First-principles data

CsSrCo2Br8 [P-1]; r²SCAN+U+rVV10; electron effective mass me* at 6° from a: 32 m0
Ba7PtAg4 [Cm, no. 8]; r2SCAN; bulk resistivity times mean free path along the axis where the product is largest: 55.1 ×10⁻¹⁶ Ω m²
Ba2AgCo3F12 [C2/m]; r²SCAN+U; effective DOS Nv (T = 300 K): 1.9e+21 cm^-3; energy separation to the next valence band of the same spin: 0.08 eV; ΔE to VB top of opposite spin: 0.02 eV
TlCoF3 [Pm-3m, no. 221]; r²SCAN+U; maximum sphere-projected spin moment: 2.65 Bohr magnetons
Ba3Sn2Ge4 [C2/m]; r2SCAN; reflectance at 450 nm: 50 %; reflectance at 550 nm: 47 %; reflectance at 633 nm: 47 %; reflectance at 650 nm: 47 %
Cu4TeSe3 [Pmn21]; r2SCAN; bulk resistivity times mean free path along the axis where the product is largest: 16.5 ×10⁻¹⁶ Ω m²
Ac2PtZn3 [Pmm2, no. 25]; r2SCAN; atomic volume: 25 A^3/atom
Sr2Pd4AuGe3 [P-4m2, no. 115]; r2SCAN; atomic volume: 20 A^3/atom
K2RhN2 [P-3m1]; r2SCAN; DOS(EF): 0.20 per eV per atom
La4Ni2C5 [Pmm2, no. 25]; r2SCAN; L* (CIELAB colour): 70; a* coordinate in CIELAB color space: -1; CIELAB b* (+ yellow, − blue): 1; colour coordinate C* (CIELAB): 2
Cs2K3TlBr6 [C2/m]; r²SCAN+rVV10; formation energy: -1.8 eV per atom
CrCu4Sn [F-43m]; r2SCAN; unscreened Drude plasma energy: 3.41 eV; lowest-energy plasmon: 14.37 eV; plasmonic figure of merit −ε′/ε″ at 633 nm: 0.29; absorptance averaged over the solar spectrum in the opaque limit: 37 %; T_vis of a 10 nm film: 15 %; mean imaginary part of the interband dielectric function from 800 to 2500 nm: 35
ullmannite-type NiSbSe; r2SCAN; modulus of rigidity (G): 53.0 GPa; E: 134 GPa; Poisson's coefficient ν: 0.27; crystal density: 7.59 g/cm^3; modulus of hydrostatic compression: 95.3 GPa; universal anisotropy: 0.09
PbRu(PO4)2 [C2/m, no. 12]; r2SCAN; mean Bader effective charge QB of Pb: 1.60 e; mean Bader effective charge QB of Ru: 2.02 e; mean Bader effective charge QB of P: 3.86 e; mean Bader effective charge QB of O: -1.42 e
Zr3TiSb4 [R3, no. 146]; r2SCAN; principal EFG component Vzz at the Zr site: 2.80 ×10²¹ V/m²; Zr quadrupolar asymmetry parameter ηQ: 0.30; magnitude of CQ(Zr): 11.9 MHz; max. NQR freq. (Zr): 3.52 MHz; principal EFG component Vzz at the Ti site: 1.73 ×10²¹ V/m²; Ti quadrupolar asymmetry parameter ηQ: 0.00
YNi2Sb [P63/mmc, no. 194]; r2SCAN; average atomic basin volume of yttrium from Bader analysis: 14.7 Å^3; average atomic basin volume of nickel from Bader analysis: 15.8 Å^3; average atomic basin volume of antimony from Bader analysis: 23.6 Å^3
Ti5Ni4Ir [P4/mmm, no. 123]; r2SCAN; n(Ti 3d) per atom summed over filled states: 2.9; barycentre of the filled part of the Ti 3d band referenced to the Fermi energy: -2.40 eV; n(Ni 3d) per atom summed over filled states: 8.8; barycentre of the filled part of the Ni 3d band referenced to the Fermi energy: -2.49 eV; n(Ir 5d) per atom summed over filled states: 7.9; barycentre of the filled part of the Ir 5d band referenced to the Fermi energy: -4.08 eV
NiPt2Zn [Cmmm, no. 65]; r2SCAN; principal EFG component Vzz at the Ni site: -1.63 ×10²¹ V/m²; Ni quadrupolar asymmetry parameter ηQ: 0.61; magnitude of CQ(Ni): 6.39 MHz; max. NQR freq. (Ni): 3.39 MHz; principal EFG component Vzz at the Zn site: -2.35 ×10²¹ V/m²; Zn quadrupolar asymmetry parameter ηQ: 0.61
Au2Zn2In [I4/mmm, no. 139]; r2SCAN; mean Bader effective charge QB of Au: -0.79 e; mean Bader effective charge QB of Zn: 0.43 e; mean Bader effective charge QB of In: 0.73 e
Cu3B2P2O9(HPO4)(OH)2 [Cc, no. 9]; HSE06; theoretical smallest direct gap: 3.77 eV
Sc6CoCu [I4/mmm, no. 139]; r2SCAN; mean Bader effective charge QB of Sc: 0.73 e; mean Bader effective charge QB of Co: -2.20 e; mean Bader effective charge QB of Cu: -1.97 e
Ba4B11O20F [Cmc21, no. 36]; r2SCAN; energy above the ground-state hull: 0.0 meV atom⁻¹; cohesive energy Ec: 6.62 eV per atom; crystal density: 3.83 g/cm^3
Cs2CoAt4 [P21/m, no. 11]; r²SCAN+rVV10; magnetic moment per atom: 0.0 μB per atom
Pa2OF8 [C2/m, no. 12]; r2SCAN; b-axis electron effective mass: 6.8 m0; me* at 17° from c: 13 m0; effective electron mass at 17° to the a* axis: 38 m0
CrPt5 [P-62m, no. 189]; r2SCAN; NN Pt–Pt separation: 2.74 Å; distance between the nearest chromium and platinum atoms: 2.75 Å
La2Cu2As3O [P21/m, no. 11]; r2SCAN; intraband plasma frequency: 2.41 eV; √⟨v_F²⟩: 2.98 ×10⁵ m/s; λ × ρ0: 27.2 ×10⁻¹⁶ Ω m²; smallest intraband plasma frequency: 0.75 eV; maximum plasma frequency: 2.96 eV; resistivity–mean free path product along the best axis: 18.8 ×10⁻¹⁶ Ω m²
ThNi2P2 [P4/nmm]; r2SCAN; distance between the nearest nickel and phosphorus atoms: 2.28 Å; distance between the nearest thorium and nickel atoms: 3.02 Å
Ni5Rh2Pd2 [P-1]; r2SCAN; atomic volume: 12 A^3/atom
Cs2NaTlBi2 [Ibam, no. 72]; r²SCAN+rVV10; hole effective mass along a: 0.27 m0; hole effective mass along the c axis: 0.69 m0; hole effective mass along b: 3.2 m0
MnFeAl4 [P4/mmm, no. 123]; r2SCAN; 11 component of the elastic stiffness tensor in Voigt notation: 175 GPa; 12 component of the elastic stiffness tensor in Voigt notation: 83.0 GPa; 13 component of the elastic stiffness tensor in Voigt notation: 87.7 GPa; 33 component of the elastic stiffness tensor in Voigt notation: 175 GPa; 44 component of the elastic stiffness tensor in Voigt notation: 160 GPa; 66 component of the elastic stiffness tensor in Voigt notation: 116 GPa
TbRuGe [Pnma, no. 62]; r2SCAN; compression modulus: 132 GPa
La10Ga5Br4 [I4/mcm, no. 140]; r²SCAN+rVV10; atomic volume: 29 A^3/atom [experiment: volume = 28.77 Å³/atom (diffraction)]